Sb2GaP3 (space group P3m1)
functional: SevenNet-l3i5 (machine-learned potential)
remark: without LO-TO splitting
highest-frequency Γ mode without LO–TO splitting: 364 cm^-1

PbSb2S2Te2 (space group R-3m)
functional: DFT-LDA
remark: without LO-TO splitting
highest-frequency Γ mode without LO–TO splitting: 241 cm^-1

zincblende Si0.5Ge0.5, [110]–[001] shear strain: +1.12%
functional: GFN1-xTB (tight binding)
remark: without LO-TO splitting
highest-frequency Γ mode without LO–TO splitting: 335 cm^-1
expt.: Si0.5Ge0.5 (diamond-type random alloy, Fd-3m): highest zone-centre phonon = 490 cm⁻¹ (film, 300 K, Raman scattering)

NaTlIn2C2 (space group P-6m2)
functional: PET-MAD-S 1.6 (machine-learned potential)
remark: without LO-TO splitting
highest-frequency Γ mode without LO–TO splitting: 534 cm^-1

TiVCN (space group P4/mmm)
functional: PET-MAD-S 1.6 (machine-learned potential)
remark: without LO-TO splitting
highest-frequency Γ mode without LO–TO splitting: 611 cm^-1

ordered Sn0.5Si0.5P (space group P3m1)
functional: r²SCAN
remark: without LO-TO splitting
highest-frequency Γ mode without LO–TO splitting: 516 cm^-1

NbMo3S6Se2 (space group Pm)
functional: GFN1-xTB (tight binding)
remark: doubtful: it relaxed to a cell whose proportions differ from the given one's by over 8%; without LO-TO splitting
highest-frequency Γ mode without LO–TO splitting: 388 cm^-1

B2 RuAl (space group Pm-3m), at 2 GPa
functional: SCAN
remark: without LO-TO splitting
highest-frequency Γ mode without LO–TO splitting: 343 cm^-1

ordered W0.5Mo0.5N (space group P-3m1)
functional: SevenNet-0 (machine-learned potential)
remark: without LO-TO splitting
highest-frequency Γ mode without LO–TO splitting: 716 cm^-1

InSbSe3 (space group R3m), (0001) biaxial strain, ε = -0.75%
functional: MACE-MPA-0+D3(BJ) (machine-learned potential)
remark: without LO-TO splitting
highest-frequency Γ mode without LO–TO splitting: 220 cm^-1

In2GaP2Sb (space group Imm2)
functional: GGA-PBEsol
remark: without LO-TO splitting
highest-frequency Γ mode without LO–TO splitting: 345 cm^-1

zirconium(III) nitride (space group P63/mmc)
functional: MACE-MPA-0 (machine-learned potential)
remark: without LO-TO splitting
highest-frequency Γ mode without LO–TO splitting: 375 cm^-1

wurtzite cadmium(II) telluride
functional: GGA-PBE
remark: without LO-TO splitting
highest-frequency Γ mode without LO–TO splitting: 135 cm^-1
expt.: CdTe (F-43m): highest zone-centre phonon = 141 cm⁻¹ (Raman scattering)

InGaS2 (space group P-3m1), +1.5% biaxial strain in the (0001) plane, other dimensions held
functional: PBE+D3(BJ)
remark: without LO-TO splitting
highest-frequency Γ mode without LO–TO splitting: 313 cm^-1

cubic strontium titanium trioxide, (110) biaxial strain, ε = +1.6%
functional: rigid-ion Morse (force field)
remark: without LO-TO splitting
highest-frequency Γ mode without LO–TO splitting: 687 cm^-1
expt.: unstrained SrTiO3 (cubic perovskite, Pm-3m): highest zone-centre phonon = 546 cm⁻¹ (earlier experimental reports)

CoRu3AgCd3 (space group P4mm)
functional: PET-OMat-S (machine-learned potential)
remark: without LO-TO splitting
highest-frequency Γ mode without LO–TO splitting: 206 cm^-1